How well do first-principles methods describe CsAlSiO4 (Pna21)?

### Volume
| source | value | notes |
|---|---|---|
| SevenNet-l3i5 (machine-learned potential) | 16.99 Å³/atom | calculated |
| DFT-LDA | 15.26 Å³/atom | calculated |
| GGA-PBEsol | 16.27 Å³/atom | calculated |
| r2SCAN0 | 16.16 Å³/atom | calculated |
| r²SCAN | 16.39 Å³/atom | calculated |
| MACE-MPA-0 (machine-learned potential) | 17.12 Å³/atom | calculated |
| HSE | 16.57 Å³/atom | calculated |
| experiment | 16.22 Å³/atom | diffraction |

### Bulk modulus
| source | value | notes |
|---|---|---|
| r²SCAN | 49 GPa | calculated |
| experiment | 42 GPa | ABW framework type zeolite, orthorhombic, 298 K, third-order Birch-Murnaghan fit, synchrotron powder X-ray diffraction |